Calculated properties

crystal  symmetry  system  functional  remark  result  measured
TiMnSi2  #4  +1% uniaxial strain parallel to [001]  PBEsol  -  DOS within ~0.2 eV of E_F 0.642 states/eV per atom; spin polarization P close to the Fermi level 5.76 %; maximum spin magnetic moment on a single atom 0.593 μ_B; energy relative to the unstrained structure 0.768 meV/atom; uniaxial tensile stress (negative in compression) 1.929 GPa  -
cobalt  #225  -  r2SCAN  -  DOS within ~0.2 eV of E_F 0.651 states/eV per atom; mean Fermi speed 5.429 10⁵ m/s; spin polarization P close to the Fermi level -60.73 %; maximum spin magnetic moment on a single atom 1.962 μ_B  Co (cubic close-packed (fcc), nanocrystalline, Fm-3m): ordered moment 1.8 μB (film, 21.6 nm, for Co, 300 K, SQUID magnetometry)
tetragonal titanium hydride  -  +1% (110) biaxial strain, out-of-plane dimension fixed  LDA  -  DOS within ~0.2 eV of E_F 0.463 states/eV per atom; mean Fermi speed 2.107 10⁵ m/s; energy relative to the unstrained structure 0.834 meV/atom; mean in-plane stress σ_∥ (positive = tensile) 3.085 GPa  -
CoCu  #221  at the lattice parameters of CoPd  SCAN  -  DOS within ~0.2 eV of E_F 0.719 states/eV per atom; mean Fermi speed 4.666 10⁵ m/s; spin polarization P close to the Fermi level -56.44 %; maximum spin magnetic moment on a single atom 2.060 μ_B  -
Cu7Ni  Fm-3m  -2.4% biaxial strain in the (001) plane, other dimensions held  PBEsol  -  DOS within ~0.2 eV of E_F 0.318 states/eV per atom; energy relative to the unstrained structure 16.83 meV/atom; mean in-plane stress σ_∥ (positive = tensile) -10.21 GPa  -
RbCuVN2  P-4m2  -  PBE  -  DOS within ~0.2 eV of E_F 0.366 states/eV per atom; spin polarization P close to the Fermi level 63.21 %; maximum spin magnetic moment on a single atom 0.936 μ_B  -
Hf2Zr3C5  R-3m  -1% biaxial strain in the (10-10) plane  PBE  -  DOS within ~0.2 eV of E_F 0.148 states/eV per atom; energy relative to the unstrained structure 4.327 meV/atom; mean in-plane stress σ_∥ (positive = tensile) -5.297 GPa  -
TiNbN2  #123  +0.8% uniaxial strain parallel to [001]  PBE  doubtful: the k-mesh, or the interpolation on it, may be too coarse  DOS within ~0.2 eV of E_F 0.493 states/eV per atom; mean Fermi speed 7.279 10⁵ m/s  -
CoNiGeSi  #26  +0.75% uniaxial strain parallel to [010]  PBEsol  -  DOS within ~0.2 eV of E_F 0.339 states/eV per atom; energy relative to the unstrained structure 0.347 meV/atom; uniaxial tensile stress (negative in compression) 1.148 GPa  -
Hf2CSn MAX phase  -  -  WC  -  DOS within ~0.2 eV of E_F 0.384 states/eV per atom  -
WAsF  #187  at the lattice parameters of WPF  LAK  -  DOS within ~0.2 eV of E_F 0.771 states/eV per atom  -
ZrMoN2  P-6m2  -  r2SCAN  -  DOS within ~0.2 eV of E_F 0.350 states/eV per atom; mean Fermi speed 2.546 10⁵ m/s  -